DFT results

- orthorhombic CuNiO2 (Pmmm, no. 47): LDA DOS near EF (about ±0.4 eV) 0.910 states/eV per atom, largest on-site spin moment 0.000 Bohr magnetons
- Y2TaNbO8 (C2): HSE06 theoretical VBM–CBM gap 5.2 eV
- trigonal SbGe2BiSe5 (P3m1, no. 156): LDA theoretical VBM–CBM gap 0.0 eV
- hexagonal SbVSe4 (P-6m2, no. 187): PBE+D3(BJ) density 6.072 g/cm3, ⟨dNN⟩ 2.653 Å, a-axis lattice constant 3.465 Å, unit-cell parameter c 12.85 Å, ⟨dNN⟩ (Se site, 3-fold coordination) 2.653 Å
- trigonal tellurium, +3.6% biaxial strain in the (0001) plane: r2SCAN+D3(BJ) (remark: without LO-TO splitting) top zone-centre optical mode 144 1/cm [measured: unstrained Te (P3221): highest zone-centre phonon 142 cm⁻¹ (Raman)]
- Ga3P2As (P3m1): MACE-MPA-0 (machine-learned potential) GH 41.28 GPa, aggregate Young's modulus Y (VRH) 105.2 GPa, elastic stiffness c11 138.3 GPa, elastic stiffness c12 50.37 GPa, elastic stiffness c13 43.48 GPa, elastic stiffness c33 146.2 GPa
- RbAuO2 (Cmcm): PBE theoretical lowest direct bandgap 1.802 eV
- RuPO3, nanosheet: PBEsol density of states at the Fermi energy 0.240 states/eV per atom, largest on-site spin moment 0.684 Bohr magnetons